DFT results

| Formula | Space group | Functional | Result | expt. |
|---|---|---|---|---|
| SrPd$_{2}$AuSi$_{2}$ (strontium palladium gold silicide) | Cmmm | DFT (r2SCAN) | mass density 8.37 g/cm^3; signed distance to the hull of all other phases (positive above) 127 meV per atom; total DOS at the Fermi energy 0.49 per eV per atom | - |
| Cu$_{2}$(AsO$_{4}$)F | C2/c | a study of an altermagnet's splitting in HSE06 (with r²SCAN's k-mesh correction) | HSE06 mean altermagnetic band splitting 0.052 eV | - |
| HgGa$_{2}$S$_{4}$ (mercury gallium sulfide) | I$\bar{4}$ | HSEsol | V/N 22 Å3/atom | volume 22.21 Å³/atom (diffraction) |
| orthorhombic-I HfO$_{2}$ | - | DFT (r2SCAN) | formation energy from the elements -3.8 eV atom⁻¹ | HfO2 (phase not stated): formation enthalpy -1140 kJ/mol (293 K) |
| Mn-Fe-Co compound MnFe$_{2}$Co | P4/mmm | DFT (r2SCAN) | total DOS at the Fermi energy 0.42 per eV per atom | - |
| Li-Bi compound Li$_{3}$Bi | P3m1 | hybrid DFT (HSE06) | calculated minimum vertical gap between the valence and conduction bands 0.94 eV | - |
| Tl$_{2}$Ag$_{2}$TeS | P2$_{1}$/m | hybrid DFT (HSE06) | calculated minimum vertical gap between the valence and conduction bands 1.24 eV | - |
| Pr$_{2}$Zn$_{6}$Ge$_{3}$ (praseodymium zinc germanide) | P$\bar{6}$2m | DFT (PBE) | mass density 7.00 g/cm^3; signed distance to the hull of all other phases (positive above) -16 meV per atom; total DOS at the Fermi energy 0.14 per eV per atom | - |
| RbVMoCl$_{6}$ (rubidium vanadium molybdenum chloride) | P3m1 | DFT (PBE) | magnetic moment per atom 0.0 Bohr magnetons per atom | - |
| Li$_{2}$SrAs$_{2}$ (lithium strontium arsenide) | C2/m | HSEsol | formation energy from the elements -0.9 eV atom⁻¹ | - |
| VOBr | Pmmn | r²SCAN+U+rVV10 | magnetic moment per atom 0.0 Bohr magnetons per atom | - |
| In$_{2}$Te$_{2}$Se | Imm2 | r²SCAN+rVV10 | V/N 34 Å3/atom | - |
| Gd-Mg-Cu-Cd compound GdMg$_{4}$Cu$_{2}$Cd | Immm | DFT (r2SCAN) | mass density 5.04 g/cm^3; atomization energy per atom 2.58 eV atom⁻¹; total DOS at the Fermi energy 0.487 per eV per atom | - |
| NiAs-type NiBi | - | DFT (PBEsol) | calculated bandgap 0.0 eV | band gap 0 eV (B8_1, a metal, no gap) |
| Mn3MoN4 | P-43m | a learned potential, on a structure that the potential relaxed and DFT didn't | volume after relaxation with a machine-learning interatomic potential instead of DFT 12.94 Å3/atom; MLFF formation energy E$_{form}$ of the MLFF-optimised structure without DFT re-optimisation -0.337 eV atom⁻¹; MLP-predicted formation energy with respect to competing phases for a structure relaxed by the MLP only, without DFT 84 meV per atom | - |
| NaCuNiF$_{6}$ (sodium copper nickel fluoride) | R3 | hybrid DFT (HSE06) | formation energy from the elements -2.1 eV atom⁻¹ | - |
| Cs$_{3}$CdCl$_{5}$ (cesium cadmium chloride) | I4/mcm | DFT (PBE) | formation energy from the elements -1.8 eV atom⁻¹ | - |
| HgF$_{2}$ (mercury fluoride) | Pmm2 | DFT (r2SCAN) | mass density 9.09 g/cm^3; signed distance to the hull of all other phases (positive above) 76 meV per atom; atomization energy per atom 2.28 eV atom⁻¹ | HgF2 (Fm-3m): cohesive energy 2.25 eV per atom (heats of formation) |
| LiTlCu2O4 | P42/mmc | DFT (r2SCAN) | V/N 11 Å3/atom | - |
| KPd$_{2}$H$_{2}$ (potassium palladium hydride) | C2/m | DFT (r2SCAN) | V/N 16 Å3/atom | - |
| Li$_{5}$BO$_{4}$ | I4$_{1}$md | r²SCAN+rVV10 | mass density 2.17 g/cm^3; atomization energy per atom 4.77 eV atom⁻¹ | - |
| NaBeBN2 | Pbcm | DFT (r2SCAN) | mass density 2.18 g/cm^3; signed distance to the hull of all other phases (positive above) -5 meV per atom; atomization energy per atom 5.17 eV atom⁻¹ | - |
| Ba$_{3}$MnSbF$_{5}$ | P4/nmm | DFT (PBEsol) | formation energy from the elements -3.0 eV atom⁻¹ | - |
| Cs$_{2}$TlNbTe$_{4}$ (cesium thallium niobium telluride) | I$\bar{4}$2m | r²SCAN+rVV10 | formation energy from the elements -0.8 eV atom⁻¹ | - |